Calculated properties

With SevenNet-l3i5 (machine-learned potential), we obtain for Cu2InN (space group R-3m) (remark: without LO-TO splitting) an ω_max(Γ) of 297 1/cm. With GGA-PBEsol, we obtain for ScSbSe (space group I4/mmm) (on the lattice of ScAsSe) (remark: without LO-TO splitting) an ω_max(Γ) of 255 1/cm. Calculations on Ti5Rh (space group P4/mmm) with GGA-PBEsol (remark: without LO-TO splitting) yield an ω_max(Γ) of 305 1/cm. Calculations on TiPd7 (space group I4/mmm) (-1.2% equibiaxial strain in (100)) with r²SCAN (remark: without LO-TO splitting) yield an ω_max(Γ) of 229 1/cm. With HSE, we obtain for Ag5Y (space group P4/mmm) (remark: without LO-TO splitting) an ω_max(Γ) of 144 1/cm. With LDA, we obtain for SrSiO3 (space group R-3) (remark: without LO-TO splitting) an ω_max(Γ) of 783 1/cm. Calculations on AuAg2In (space group I4/mmm) with HISS (remark: without LO-TO splitting) yield an ω_max(Γ) of 146 1/cm. Calculations on Hf4TaW3Si4 (space group I-42m) (-2.25% biaxial (001) strain at constant perpendicular cell length) with r²SCAN (remark: without LO-TO splitting) yield an ω_max(Γ) of 398 1/cm. Calculations on YMgAl4 (space group F-43m) with N12 (remark: without LO-TO splitting) yield an ω_max(Γ) of 409 1/cm. Calculations on Cs4AuHCl2 (space group P2/m) (uniaxial ε_[010] = +1.5%, ε_⊥ = 0) with HSE (remark: without LO-TO splitting) yield an ω_max(Γ) of 381 1/cm. With r²SCAN, we obtain for TaPd3 (space group Pmmn) (remark: without LO-TO splitting) an ω_max(Γ) of 225 1/cm. Calculations on ZrIn2Ga (space group I4/mmm) with HSE (remark: without LO-TO splitting) yield an ω_max(Γ) of 194 1/cm. With LDA+U, we obtain for O1-NiO2 (+4.5% [11-20]/[0001] shear strain) (remark: doubtful: it relaxed to a cell whose proportions differ from the given one's by over 8%; without LO-TO splitting) an ω_max(Γ) of 696 1/cm. Calculations on V5Mg (space group Cmmm) (lattice parameters set to V5Al values) with HSE (remark: without LO-TO splitting) yield an ω_max(Γ) of 423 1/cm. With GGA-PBEsol, we obtain for MnP-type NiSi (space group Pnma) (remark: without LO-TO splitting) an ω_max(Γ) of 413 1/cm. In the lab, NiSi (Pnma) shows a highest zone-centre phonon of 398 cm⁻¹ (film, Raman scattering at room temperature). With PET-OMAD-S+D3(BJ) (machine-learned potential), we obtain for Ba3Mg2As4 (space group C2/m) (at 3 gigapascals) (remark: without LO-TO splitting) an ω_max(Γ) of 293 1/cm.